V₃Ru₅(100) slab (space group Pbam), 13.0 Å thick; r²SCAN; density of states within about 0.2 eV of the Fermi level: 0.627 states/eV per atom
Ta₃TiC₄ (space group I4/mmm), Zr_Ti, 1-in-4 replacement; GGA-PBEsol; density of states within about 0.4 eV of the Fermi level: 0.309 states/eV per atom
Sr₄SnP(101) slab (space group P4/mmm), 8.7 Å thick; MS-B86bl; density of states within about 0.2 eV of the Fermi level: 0.462 states/eV per atom
Pb₂SeO₄F₂ (space group C2/c); HSE; lattice constant a: 14.29 Å; lattice constant b: 4.680 Å; lattice constant c: 8.848 Å; density: 7.018 g/cm³; mean distance to the nearest neighbour: 1.971 Å; β of the conventional cell: 107.8 ° [observed: a = 14.078, b = 4.627, c = 8.863 Å (powder diffraction refinement, on the paper's own axes)]